DFT results

AlN3Ti2V2 (space group P63mc, no. 186) by GGA-PBE → volume 10.9 Å³ per atom
CNNbTi (space group Cm, no. 8), -0.75% biaxial strain in the (001) plane by PET-MAD-S 1.6 (machine-learned potential) → volume 10.4 Å³ per atom
HfO7Pb3Ti (space group I4mm, no. 107) by PBE0 → theoretical band gap 3.37 eV
Sb2ZnZr (space group R3m, no. 160) by GGA-PBEsol → theoretical smallest direct gap 0.961 eV
ordered Sn0.5Si0.5O2 (space group P21/c, no. 14), at 2 GPa by GGA-PBEsol → static permittivity 14.6
ordered In0.5Ga0.5P0.5As0.5 (space group R3m, no. 160), -2.4% biaxial strain in the (0001) plane by GFN1-xTB (tight binding) → energy relative to the unstrained cell 10.58 meV/atom, mean in-plane stress, positive in tension -2.989 GPa
In4GaAl2P7 (space group R3m) by GFN1-xTB (tight binding) → shear modulus (Hill average) 28.46 GPa, Young's modulus (Hill average) 75.05 GPa, elastic constant C11 109.7 GPa, elastic constant C12 51.95 GPa, elastic constant C13 43.25 GPa, elastic constant C33 124.2 GPa
cubic zinc telluride by MS2 → theoretical band gap 1.61 eV [experiment: band gap 2.39 eV (2 K)]
GeSiW (space group P3212, no. 153) by MACE-MPA-0 (machine-learned potential) → lowest optical phonon at the zone centre (negative if imaginary) 104.6 cm⁻¹
CHfNZr (space group P3m1, no. 156) by PBE+SOC → density of states within about 0.2 eV of the Fermi level 0.321 states/eV per atom, mean Fermi velocity 5.041 10⁵ m/s
zirconium disulfide (ZrS2) (space group Pca21, no. 29), -1.5% uniaxial strain along [100] by GFN1-xTB (tight binding) → hole mass (harmonic mean over directions) 0.772 m_e, energy relative to the unstrained cell 1.415 meV/atom, uniaxial stress, positive in tension -1.474 GPa
ordered Cd0.5Zn0.5S0.5Se0.5 (space group P3m1, no. 156), -1% biaxial strain in the (0001) plane by Stillinger-Weber (force field) → volume 23.1 Å³ per atom